Simulation summary

We ran PBEsol on MnSbS2Cl in Pnma (remark: not the ground state) and found that its mean atomic volume is 21.1 Å³ per atom. We ran PET-MAD-S 1.6 (machine-learned potential) on Ta8Al in C2/m and found that its mean atomic volume is 17.8 Å³ per atom. We ran WC on Sn2SeSO10 in C2 and found that its mean atomic volume is 13.9 Å³ per atom. We ran r2SCAN on Sr5AgO6 in C2/m and found that its mean atomic volume is 16.5 Å³ per atom. We ran r2SCAN on NiCu in Pmma and found that its mean atomic volume is 10.9 Å³ per atom. When Ti4InC2P in P-6m2 is calculated with PBEsol, the mean atomic volume is 13.5 Å³ per atom. When Fe3In4 in C2/m is calculated with PET-OMat-S (machine-learned potential), the mean atomic volume is 18.1 Å³ per atom. When Sc3TiIr4 in P4/mmm is calculated with PBEsol, the mean atomic volume is 15.9 Å³ per atom. When Ba3As2Sb in P-62m is calculated with r2SCAN, the mean atomic volume is 38.9 Å³ per atom. When ordered MgTa2Se1.5S2.5 in Pm is calculated with r2SCAN, the mean atomic volume is 19.0 Å³ per atom. We ran r2SCAN on MgBeCd4Zn2Te8 in Cm and found that its mean atomic volume is 31.7 Å³ per atom. When GeBiSbTe4 in C2/m is calculated with rev-vdW-DF2, the mean atomic volume is 31.8 Å³ per atom. When Zr4Pd2Bi3Sb3 in Fmm2 is calculated with r2SCAN, the mean atomic volume is 23.5 Å³ per atom. When SmRu2Si2 in I4/mmm is calculated with MACE-MPA-0 (machine-learned potential), the mean atomic volume is 17.2 Å³ per atom. When Zr2NbSe6 in C2/m is calculated with rVV10, the mean atomic volume is 25.4 Å³ per atom. When CaPtGe in P2_13 is calculated with BEEF-vdW, the mean atomic volume is 23.4 Å³ per atom. In the lab, CaPtGe (Pnma) shows a volume of 19.59 Å³/atom (diffraction). When NbRu2NiAl2 in Amm2 is calculated with PBEsol, the mean atomic volume is 13.6 Å³ per atom. We ran PBEsol on MoPd5 in Cmmm and found that its mean atomic volume is 14.6 Å³ per atom. We ran r2SCAN on Zn3S2Te in P6_3mc and found that its mean atomic volume is 22.4 Å³ per atom. We ran PBEsol on ordered Hf0.5Zr0.5Ge in Pmc2_1 and found that its mean atomic volume is 18.1 Å³ per atom. We ran PBEsol on KRb2TiCl6 in R-3 and found that its mean atomic volume is 29.5 Å³ per atom. When Mn2AgAuCu2Al2 in P-4m2 is calculated with PBEsol, the mean atomic volume is 14.1 Å³ per atom. We ran MACE-MPA-0 (machine-learned potential) on Mg4Co in C2/c and found that its mean atomic volume is 19.6 Å³ per atom. When TaOI2 in C2/m is calculated with PET-MAD-S 1.6+D3(BJ) (machine-learned potential), the mean atomic volume is 26.6 Å³ per atom. Measurements on it find a volume of 26.61 Å³/atom (293 K, diffraction).